crystal & space group & observed & method & result \\
\hline
titanium tungsten carbide (Ti$_{3}$WC$_{4}$) & R$\bar{3}$m & - & DFT (PBEsol) & ω$_{log}$ 26.5 meV; λ$_{L}$ (clean limit) 57 nm; intrinsic coherence length ξ$_{0}$ 106 nm; relative width of the superconducting gap distribution on the Fermi surface 71 %; twice the first moment of the Eliashberg function α²F(ω) 1120 meV² \\
lithium strontium copper phosphide (Li$_{2}$SrCu$_{2}$P$_{2}$) & R$\bar{3}$m & - & r2SCAN+rVV10 & volume 16.1 Å³ per atom \\
O4 Pb2 Si1 & Cm & O4 Pb2 Si1 (phase not stated): formation enthalpy = -1363.1 kJ/mol (298 K) & DFT (r2SCAN) & ΔH$_{f}$ -2.00 eV atom⁻¹ \\
Ac1 C1 F2 Y1 & P3m1 & - & hybrid DFT (HSE06) & computed band gap E$_{g}$ 1.87 eV \\
Mg1 O6 Sb2 & P4$_{2}$/mnm & formation enthalpy = -1.996 eV per atom (at 298 K, from the Gibbs energy and entropy) & r2SCAN+rVV10 & ΔH$_{f}$ -2.02 eV atom⁻¹ \\
Ag1 Cl1 S3 Sb2 & P2$_{1}$/m & - & r2SCAN+rVV10 & volume 23.7 Å³ per atom \\
cesium tantalum fluoride (CsTaF$_{6}$) & R$\bar{3}$ & - & r2SCAN+rVV10 & static ε$_{r}$ 5.4 \\
Cs2AgSnCl5 & Ima2 & - & DD-r2SCANH with spin-orbit coupling & computed band gap E$_{g}$ 4.64 eV \\
Hf2TlS & P-6m2 & - & isotropic Eliashberg theory in PBEsol & superconducting critical temperature T$_{c}$ from the isotropic Eliashberg equations 0.0 K \\
sodium beryllium hydride (NaBeH$_{3}$) & P2$_{1}$2$_{1}$2$_{1}$ & - & hybrid DFT (HSE06) & computed band gap E$_{g}$ 6.29 eV \\
sodium gold antimonide (NaAuSb) & F$\bar{4}$3m & - & r2SCAN, from the optical spectrum & plasma frequency of the conduction electrons 5.40 eV \\
Bi1 S2 Sb1 Te1 & R3m & - & r2SCAN with spin-orbit coupling & r²SCAN spin-splitting energy ΔE at the VBM 117 meV; Rashba spin-orbit coupling strength at the top of the valence band in r2SCAN 1.23 eV Å; proportion of spin along one axis at the top of the valence band (r2SCAN meta-GGA) 50 %; overall uniaxial spin fraction at the valence band maximum in r²SCAN 50 %; CBM spin splitting (r2SCAN) 455 meV \\
MgTiRh2 & Fm-3m & - & isotropic Eliashberg theory in r2SCAN & superconducting critical temperature T$_{c}$ (isotropic Migdal–Eliashberg, r2SCAN) 0.0 K \\
CaIn2Pb2 & C2/m & - & DFT (r2SCAN) & volume 28.6 Å³ per atom \\
magnesium beryllium chloride (MgBeCl$_{4}$) & I$\bar{4}$ & - & r2SCAN+rVV10 & ΔH$_{f}$ -1.91 eV atom⁻¹ \\
NaCdP & P63mc & - & r2SCAN+rVV10 & volume 20.1 Å³ per atom \\